## potassium copper iridium hydride (K2CuIrH6) (#164), neutral iridium vacancy defect (VIr), 60-atom simulation cell, with respect to the elemental phases
LDA results
remark: doubtful: it includes the strain energy of another functional's geometry
formation enthalpy: 5.01 eV

## Ba2MgZn3Si4 (P-4m2), Pb substituting for Si (site 1 of 3), 25% Pb
HSE06 results
average DOS within approximately ±0.4 eV of the Fermi level: 0.139 states/eV per atom

## Ti2IrAl8 (P4/mmm)
PBEsol results
average DOS within approximately ±0.4 eV of the Fermi level: 0.474 states/eV per atom

## intermetallic FePtCo2Mn8 (#6)
r2SCAN results
average DOS within approximately ±0.4 eV of the Fermi level: 0.593 states/eV per atom
spin polarisation in the vicinity of the Fermi level: -46.01 %
highest spin moment of any atom: 3.839 μB

## CaCoNi2Ga4 (R-3m), (11-20) surface, 8.0 Å film
HSE06 results
E_vac − E_F: 4.16 eV

## iron silicide (Fe5Si3) (#193), palladium dopant on an iron site (PdFe) (15-fold site), 1 out of 20
LDA results
remark: doubtful: it includes the strain energy of another functional's geometry
ΔE_sub: -0.05 eV

## Sr2Ag2NiO2Se2 (I4/mmm), (100) surface, 7.9 Å film
r2SCAN results
E_vac − E_F: 3.46 eV

## Ni3B (I-4), (110) surface, 11.8 Å film
SOGGA results
remark: doubtful: it includes the strain energy of another functional's geometry
specific surface energy: 2.51 J/m^2

## HgZn7SeTe7 (Pm), neutral Hg-on-Zn antisite (site 2 of 7), 32-atom cell, from the pure elements
optB88-vdW results
remark: doubtful: it includes the strain energy of another functional's geometry
formation enthalpy: 1.20 eV

## Cs4HClBr2 (#10), neutral bromine vacancy defect (VBr) (site 2 of 2), 32-atom simulation cell, with respect to the elemental phases
PBEsol results
formation enthalpy: 4.08 eV

## Li2ReI6 (P-31m)
rVV10 results
remark: not the ground state
computed energy band gap: 0.48 eV

## intermetallic IrCo2Pt (#166), (11-20) face, thickness t = 5.3 Å
SOGGA results
magnetic moment: 1.24 μB per atom

## intermetallic CaScZn4 (#216), silver dopant on a zinc site (AgZn), 1 out of 16
LDA results
remark: doubtful: it includes the strain energy of another functional's geometry
ΔE_sub: 0.11 eV

## stibnite-type Bi2S3
r2SCAN+D3(BJ) results
V/N: 25.0 Å^3/atom
experiment: volume = 25.11 Å³/atom (diffraction)

## titanium hafnium niobium oxide (TiHf2NbO8) (#1), neutral interstitial hafnium (Hf_i), 36-atom simulation cell, with respect to the elemental phases
LDA results
remark: doubtful: it includes the strain energy of another functional's geometry
formation enthalpy: 0.80 eV

## Sr2IrPtSn4 (Amm2)
HSE06 results
V/N: 24.6 Å^3/atom

## zeta′-Au5Sn
vdW-DF3-opt2 results
average DOS within approximately ±0.4 eV of the Fermi level: 0.290 states/eV per atom

## intermetallic LaCu3Ni2 (#191)
r2SCAN results
a: 5.010 angstrom
c-axis lattice parameter: 4.054 angstrom
crystal density: 8.420 g/cm3
average nearest-neighbor distance: 2.557 angstrom
average nearest-neighbor distance around Cu (CN = 8): 2.498 angstrom

## B-Ta2O5
DD-RSH-CAM results
computed largest energy gap near the Fermi level: 5.368 eV
computed E_LUMO − E_HOMO: 5.368 eV
experiment: Ta2O5 (orthorhombic): band gap = 4.1 eV

## La2PtSe (R-3m)
PBEsol results
remark: without LO-TO splitting
maximum zone-center phonon frequency (no LO-TO splitting): 152 cm⁻¹

## CuTeSe (#198)
optPBE-vdW results
V/N: 22.7 Å^3/atom

## Pd3In2S2 (R-3m), neutral O interstitial, 28-atom cell, from the pure elements
MACE-MPA-0 (machine-learned potential) results
formation enthalpy: -0.54 eV

## intermetallic Fe5CoPd3Pt (#25)
PET-OMat-S (machine-learned potential) results
V/N: 13.4 Å^3/atom

## zirconium molybdenum silicide (ZrMoSi) (#62), (010) face, thickness t = 5.2 Å
mBEEF results
E_vac − E_F: 3.94 eV